Calculated properties

TaNi2 (space group I4/mmm), +2% uniaxial strain along [110], other dimensions held | GGA-PBEsol | density of states within about 0.2 eV of the Fermi energy 0.437 states/eV per atom | mean Fermi speed 4.176 10⁵ m/s | unscreened plasma energy averaged over polarisation directions 4.206 eV | bulk resistivity × MFP, directional mean 13.08 10⁻¹⁶ Ω m² | E(ε) − E(0) 6.497 meV atom⁻¹ | stress along the uniaxial loading direction (positive for tension) 7.905 GPa
gray antimony (Sb), ε_[1$\bar{1}$00] = -0.5%, uniaxial | PBE+D3(BJ) (remark: doubtful) | density of states within about 0.2 eV of the Fermi energy 0.094 states/eV per atom
nickel monoboride (space group Cmcm) | LDA | density of states within about 0.2 eV of the Fermi energy 0.276 states/eV per atom | mean Fermi speed 4.585 10⁵ m/s
body-centered cubic molybdenum | GGA-PBEsol | density of states within about 0.2 eV of the Fermi energy 0.621 states/eV per atom | mean Fermi speed 7.984 10⁵ m/s | unscreened plasma energy averaged over polarisation directions 8.758 eV | bulk resistivity × MFP, directional mean 5.980 10⁻¹⁶ Ω m² [observed: plasma energy 5.78 eV (from infrared Drude fit, optical); Mo (Im-3m): product of resistivity and mean free path 7.7 10⁻¹⁶ Ω m² (film, 295 K, by Fuchs' model, Fuchs-Sondheimer fit of resistivity against thickness)]
HfSnTiN$_{3}$ (space group I4mm) | vdW-DF-cx | density of states within about 0.2 eV of the Fermi energy 0.353 states/eV per atom
β′-CuZn | r²SCAN | density of states within about 0.2 eV of the Fermi energy 0.236 states/eV per atom | mean Fermi speed 14.01 10⁵ m/s | unscreened plasma energy averaged over polarisation directions 9.883 eV | bulk resistivity × MFP, directional mean 7.086 10⁻¹⁶ Ω m²
LiRhGa2 (space group Fm-3m) | GGA-PBEsol | density of states within about 0.2 eV of the Fermi energy 0.372 states/eV per atom | mean Fermi speed 8.392 10⁵ m/s | G$_{VRH}$ 42.49 GPa | E$_{VRH}$ 114.4 GPa | elastic constant C$_{11}$ 141.8 GPa | elastic constant C$_{12}$ 114.6 GPa
TiTa3 (space group Cmmm) | GGA-PBEsol | density of states within about 0.2 eV of the Fermi energy 1.594 states/eV per atom | mean Fermi speed 3.467 10⁵ m/s | unscreened plasma energy averaged over polarisation directions 6.561 eV | bulk resistivity × MFP, directional mean 5.355 10⁻¹⁶ Ω m²